tetragonal Ba1 Gd2 S5 Zn1 (space group I4/mcm) / DFT-PBE / net magnetization 0.0 Bohr magnetons per atom
HfSeS (space group P21/m) / DFT-HSE06 / calculated minimum direct band gap 1.61 eV / calculated band gap in the presence of spin-orbit coupling 1.31 eV
LiNi3SiB (space group P6/mmm) / DFT-r2SCAN / mean atomic volume 11 Å3/atom
rhombohedral Hf1 Mg1 N2 (space group R-3m) / DFT-HSE06 / ΔE_f -1.5 eV atom⁻¹
hexagonal C2 Ta3 (space group P63/mmc) / DFT-r2SCAN / bulk modulus B_0 289 GPa
monoclinic Ba1 Cs1 S6 Ta2 (space group Cm) / DFT-HSE06 / calculated VBM–CBM gap 0.3 eV
orthorhombic Au3 Ho1 (space group Pmmn) / DFT-PBE / bulk modulus B_0 107 GPa
Sr2AsF (space group R-3m) / DFT-r2SCAN / calculated minimum direct band gap 1.60 eV
monoclinic Al1 H1 O4 Si1 (space group P2/m) / DFT-PBE / ΔE_f -2.3 eV atom⁻¹
YbIr (space group Pm-3m) / DFT-PBE / largest atom-resolved magnetic moment 0.42 Bohr magnetons / magnetization 0.15 T / abs(P(E_F)) 75 % / energy by which FM order is favored over the best competing order 14 meV per magnetic atom
α-MnTe (space group P63/mmc) / DFT-r2SCAN / mean atomic volume 24 Å3/atom; vs measured: volume = 26.62 Å³/atom (diffraction)
rhombohedral Ge4 Li3 Mn4 Ni4 (space group R3m) / DFT-r2SCAN / largest atom-resolved magnetic moment 3.69 Bohr magnetons / magnetization 0.93 T / abs(P(E_F)) 38 % / energy by which FM order is favored over the best competing order 66 meV per magnetic atom
tetragonal F3 Fe1 (space group I4/mcm) / r2SCAN+U / mean atomic volume 14 Å3/atom; vs measured: F3 Fe1 (R-3c): volume = 12.98 Å³/atom (diffraction)
tetragonal Ac1 O4 Ta1 (space group I41/a) / DD-RSH-CAM with spin-orbit coupling / calculated DD-RSH-CAM E_g(min. direct) − E_g(fundamental) 0.03 eV
orthorhombic NaClO4 (space group Cmcm) / DFT-HSE06 / calculated VBM–CBM gap 7.9 eV
Sc3In (space group Pmmn) / DFT-r2SCAN / ΔE_f -0.3 eV atom⁻¹
tetragonal ordered Ba0.75Sr0.25F2 (space group I4/mmm) / PBE0 / mean atomic volume 19 Å3/atom
hexagonal Ga1 La3 Mn1 Se7 (space group P63) / DFT-r2SCAN / mass per unit volume 5.80 g/cm^3 / energy relative to competing phases -29 meV/atom / cohesive energy per atom 4.77 eV atom⁻¹
tetragonal Cr2 Ge2 Mn2 N1 (space group I-4m2) / r2SCAN+rVV10 / mean atomic volume 14 Å3/atom
Fr2GeH6 (space group Fm-3m) / DFT-HSE06 / calculated VBM–CBM gap 2.3 eV
Hf2BSe (space group P63/mmc) / DFT-PBE / ΔE_f -1.0 eV atom⁻¹
orthorhombic Ca1 Cr1 Na1 O3 (space group Fddd) / r2SCAN+U / mean atomic volume 11 Å3/atom
Pb2ZnF6 (space group P-3m1) / PBE0 / net magnetization 0.0 Bohr magnetons per atom
orthorhombic B3 O6 Y1 (space group Ibam) / DFT-r2SCAN / mass per unit volume 3.69 g/cm^3 / energy relative to competing phases 0 meV/atom / cohesive energy per atom 6.94 eV atom⁻¹